DFT results

compound	space group	method	remark	volume [Å³ per atom]	experimental value
Ca₂AlNbO₆	No. 14	r2SCAN+rVV10	-	11	-
Fe₃Al₂Si₄	No. 63	OFR2	-	12	volume 12.81 Å³/atom (293 K, diffraction)
iseite (Mn₂Mo₃O₈)	-	PBE+D3	D3 may have made this false	11	volume 11.50 Å³/atom (diffraction)
cubic BP	-	rVV10	-	12	volume 11.77 Å³/atom (diffraction)
Ca₂Fe₂O₅	No. 62	rVV10	-	13	volume 12.40 Å³/atom (diffraction)
ZnMn2O4	I41/amd	PBE0	-	11	volume 10.80 Å³/atom (diffraction)
Ca5(PO4)3F	P63/m	DFT-r2SCAN	-	12	volume 12.50 Å³/atom (diffraction)
rock-salt BaO	-	DFT (LDA)	-	20	-
Ba₅In₄Te₄S₇	No. 44	HSEsol	-	31	volume 31.43 Å³/atom (293 K, diffraction)
BaMnO₃	No. 186	PBE+U	-	14	BaMnO3 (P63/mmc): volume 13.54 Å³/atom (diffraction)
AgPd(IO₃)₃	No. 2	revPBE	it relaxed far from the starting structure	20	volume 15.61 Å³/atom (173 K, diffraction)
rock-salt LiCl	No. 225	PET-MAD (a learned potential that was trained on r2SCAN), at its own relaxed structure and not DFT's	-	17	volume 17.00 Å³/atom (diffraction)
Bi₇O₅F₁₁	No. 5	HSEsol	-	15	volume 14.85 Å³/atom (293 K, diffraction)
Heusler Co₂FeSi	-	vdW-DF2	-	12	-
Gd(NO₃)(OH)₂	No. 4	PBE0	-	10	volume 10.11 Å³/atom (296 K, diffraction)
2H-MoSe2	P63/mmc	r2SCAN+D3	-	20	-